DFT results

compound; symmetry; case; method; volume [Å³/atom]; observed
PdCu2Sn4; R-3m, no. 166; -; r2SCAN+SOC; 20; -
Cs2Cu2Cl2IBr; Amm2, no. 38; -; r2SCAN; 32; -
Hf3NbC2N2; P-6m2, no. 187; -; PBEsol; 12; -
Ta2O5; Pmmn; +1.6% biaxial strain in the (100) plane; r2SCAN+rVV10; 14; unstrained Ta2O5 (Pmmm): volume = 12.73 Å³/atom (diffraction)
ScInAl2O6; P-3m1, no. 164; pressurized to 8 GPa; rMS-RPBEl; 11; -
Mn6InGaC2; Fm-3m; -; HSE06; 15; -
Ta3WO6; R3; -; PET-MAD-S 1.6 (machine-learned potential); 11; -
In2Al4N3As3; P3m1; -; r2SCAN+rVV10+SOC; 18; -
ZrCo2P2; I4/mmm, no. 139; -; PBEsol; 12; -
1T-HfSe2; P-3m1; -1.6% uniaxial strain along [11-20]; r2SCAN+rVV10; 25; -
In4NAs3; R3m, no. 160; under biaxial strain of -1.6% in the (0001) plane; GFN1-xTB (tight binding); 24; -
Al3BP3Sb; P3m1; -; HSE06; 20; -
α-quartz SiO2; P3_221, no. 154; under biaxial strain of +1% in the (0001) plane; Vashishta (force field); 13; unstrained SiO2 (P3121): volume = 12.58 Å³/atom (diffraction)
Al2STe2; Imm2; -; SCAN; 29; -
WMoRu3Ir3; Amm2, no. 38; -; PBEsol; 14; -
PrNiSi; P4/nmm; -; PBEsol; 18; -